Calculated properties

[MACE-MPA-0+D3(BJ) (machine-learned potential)] monoclinic Cs₄BiAsO₅ [Cm, monoclinic]: formation energy = -1.62 eV/atom
[DFT (r2SCAN)] tetragonal Ba₃In₂O₆ [I4/mmm, tetragonal]: lattice constant a = 4.207 Å, lattice constant c = 21.65 Å, density = 6.392 g/cm³, mean distance to the nearest neighbour = 2.255 Å [measured: a = 4.187, c = 21.704 Å (diffraction)]